Calculated properties

CuIn₃Si₂ (P6₃/mmc) was studied in r2SCAN meta-GGA, where its net magnetic moment μ equals 0.00 Bohr magnetons per atom.

Ba4TiIr2O12 (R-3m) was studied in r2SCAN meta-GGA, where its formation energy per atom equals -2.31 eV/atom.

Within HSE06 hybrid DFT, marcasite LiO₂ (Pnnm) is found to have a V/N of 9.4 A^3/atom. In the lab, it shows a volume of 9.61 Å³/atom (diffraction).

CaCuF₄ (I4/mcm) was studied in r²SCAN+U, where its volumetric mass density equals 4.00 g cm⁻³ and its energy above the convex hull of competing phases equals -13 meV/atom.

Within SCAN, zinc-blende CuCl (F-43m) is found to have a V/N of 19.1 A^3/atom. Experiment gives it a volume of 19.90 Å³/atom (diffraction).

Within r²SCAN+rVV10, GaNbWS₅ (P6₃mc) is found to have a formation energy per atom of -0.79 eV/atom.

Within r²SCAN+D4, rhombohedral Bi₂Se₃ is found to have a V/N of 29.4 A^3/atom. Measurements on Bi2Se3 (R-3m) find a volume of 28.38 Å³/atom (diffraction).

NaMn₂ScO₄ (R-3m) was studied in r²SCAN+U, by a search for non-collinear orders, where its net magnetic moment (non-collinear calculation) equals 0.00 μB per formula unit.

ZnGaAlAs₂S (P3m1) was studied in HSE06 hybrid DFT, where its formation energy per atom equals -0.67 eV/atom.

PdGaS₃ (P2/m) was studied in r²SCAN+rVV10, where its formation energy per atom equals -0.56 eV/atom.

Sr₃VSb₃ (C2/m) was studied in r2SCAN meta-GGA, where its V/N equals 35.6 A^3/atom.

Within r2SCAN meta-GGA, LaSc₃Si₃ (P-1) (remark: the magnetic order is undecided) is found to have a net magnetic moment μ of 0.03 Bohr magnetons per atom.

MgNiAl₅ (P2/m) was studied in r2SCAN meta-GGA, where its formation energy per atom equals -0.20 eV/atom.

CaAgCuCl4 (Pnma) was studied in r2SCAN meta-GGA, where its volumetric mass density equals 3.42 g cm⁻³, its energy above the convex hull of competing phases equals 45 meV/atom and its cohesion energy equals 3.49 eV/atom.

Within r²SCAN+U, Mg₂Cd₅FeSn₄O₁₆ (P2) is found to have a calculated min. direct gap of 0.16 eV.

CuGa₃O₅ (C2/m) was studied in r2SCAN meta-GGA, where its calculated band gap equals 0.65 eV.